Task: estimate the HSE result for monoclinic Ba7B4S13 [C2/c, monoclinic].
Answer: calculated direct band gap 3.41 eV

Task: estimate the r²SCAN result for neutral V_Br in orthorhombic ordered Hg0.5Cd1.5AsBr [Pmma, orthorhombic].
Answer: change in net spin moment caused by a single vacancy 0.00 μB

Q: What does r²SCAN give for a rhombohedral Au7CaRa12(12-32) slab [R-3, rhombohedral]?
A: The surface formation energy is 0.39 J/m2.

Task: estimate the HSE result for orthorhombic AlYGeO5 [Pbam, orthorhombic].
Answer: calculated direct band gap 5.95 eV

Task: estimate the r²SCAN result for a rhombohedral Ir3FeSm2(10-11) slab [R-3m, rhombohedral].
Answer: surface formation energy 1.86 J/m2

Task: estimate the r²SCAN result for Fe2MnSi [Fm-3m].
Answer: surface energy γ of the lowest-energy face in its most stable termination 2.13 J/m2 and work function Φ for the most stable facet and termination 4.48 eV

Q: What does r²SCAN+D4 give for monoclinic TaTiSe4 [P2/m, monoclinic]?
A: The elastic shear modulus is 26 GPa and the tensile modulus is 64 GPa.

Task: estimate the r²SCAN+rVV10 result for orthorhombic PdPr5Sb2 [Pnma, orthorhombic] (remark: 4f moments left out; the magnetic order is undecided).
Answer: site magnetic moment (max.) 0.08 μB, net magnetization 0.03 T, Fermi-level spin polarization magnitude 21 % and FM stabilisation energy against the most favourable competing order 2 meV per magnetic atom

Task: estimate the r²SCAN result for neutral V_Mg in tetragonal MgRb2GeTe4 [I-42m, tetragonal].
Answer: change in net spin moment caused by a single vacancy 0.00 μB

Q: What does r²SCAN give for Sc3Sn [P63/mmc]?
A: The V/N is 22.8 Å3/atom.

Task: estimate the HSE result for rhombohedral SrZrB2O6 [R-3, rhombohedral].
Answer: magnetic moment per atom 0.00 μB per atom

Q: What does r²SCAN+U+rVV10 give for triclinic Cu2VO7As [P-1, triclinic]?
A: The magnetic moment per atom is 0.00 μB per atom.

Q: What does r²SCAN give for a neutral N vacancy in Ca2InN [Cmcm]?
A: The change in net spin moment caused by a single vacancy is 0.00 μB.

Q: What does r²SCAN+U give for orthorhombic scandium vanadate [Cmcm, orthorhombic]?
A: The magnetic moment per atom is 0.00 μB per atom.

Task: estimate the r²SCAN result for DyNi2P2 [I4/mmm].
Answer: mass density 8.20 g/cc, decomposition energy ΔE_d (compound minus competing phases) -9 meV per atom and electronic DOS g(E_F) 0.30 per eV per atom

Task: estimate the r²SCAN result for monoclinic UZnSr2O6 [P2_1/c, monoclinic].
Answer: enthalpy of formation -3.01 eV per atom

Task: estimate the r²SCAN result for orthorhombic BiPdCa [Pnma, orthorhombic].
Answer: mass density 8.14 g/cc, decomposition energy ΔE_d (compound minus competing phases) -55 meV per atom, cohesive energy 3.64 eV per atom and electronic DOS g(E_F) 0.49 per eV per atom

Task: estimate the HSE result for chalcopyrite-type LiPN2.
Answer: calculated band gap 5.13 eV

Task: estimate the r²SCAN result for interstitial Se in Zr3GaO [Cmcm].
Answer: ΔV_rel(Se_i) 31.0 Å^3 and difference in total cell magnetic moment (with minus without one interstitial Se atom) 0.00 μB

Q: What does HSEsol give for cubic Nd8SrAg7Cs16Br48 [Fm-3m, cubic]?
A: The enthalpy of formation is -1.77 eV per atom.

Task: estimate the r²SCAN result for a dilute S solute in Ti5Al2C3 [R-3m].
Answer: solution energy of S on the C site -2.02 eV, solution energy of S on the C site at saturation 1.31 eV and change in supercell volume on replacing one carbon atom with sulfur 7.5 Å^3

Q: What does optB86b-vdW give for alpha-PbMgNa2?
A: The V/N is 28.5 Å3/atom.
Measurements on PbMgNa2 (P63/mmc) find a volume of 28.75 Å³/atom (293 K, diffraction).

Task: estimate the r²SCAN result for a cubic Al2Ti3O(111) slab [P4_132, cubic].
Answer: surface formation energy 2.03 J/m2

Task: estimate the HSE result for orthorhombic SnCu2Tl2Te4 [Ibam, orthorhombic].
Answer: mass density 6.96 g/cc and decomposition energy ΔE_d (compound minus competing phases) 36 meV per atom

Q: What does r²SCAN give for a hexagonal Ru3Ta(0001) slab [P6_3/mmc, hexagonal]?
A: The surface formation energy is 2.34 J/m2.

Q: What does r²SCAN+D4 give for La4Ir2Cl [R-3m]?
A: The elastic shear modulus is 15 GPa and the tensile modulus is 40 GPa.

Task: estimate the r²SCAN result for thortveitite (scandium disilicate).
Answer: enthalpy of formation -3.44 eV per atom

Task: estimate the r²SCANh result for PbHgS [P21/m].
Answer: V/N 30.8 Å3/atom

Task: estimate the r²SCAN+rVV10 result for a triclinic Ti5KTe10(01-1) slab [P-1, triclinic] (another cut).
Answer: surface formation energy 0.18 J/m2

Q: What does r²SCAN give for PbIr2O6 [P-31m]?
A: The site magnetic moment (max.) is 0.43 μB, the net magnetization is 0.19 T, the Fermi-level spin polarization magnitude is 67 % and the FM stabilisation energy against the most favourable competing order is 5 meV per magnetic atom.

Q: What does r²SCAN+rVV10 give for a monoclinic SnY5Te5(010) slab [C2/m, monoclinic]?
A: The electron work function is 3.63 eV.

Q: What does r²SCAN give for H_i in cubic Hf3MgN4 [Pm-3m, cubic]?
A: The binding energy (BE) of one additional H atom is -1.70 eV, the ΔV_rel(H_i) is 3.4 Å^3 and the difference in total cell magnetic moment (with minus without one interstitial H atom) is 0.00 μB.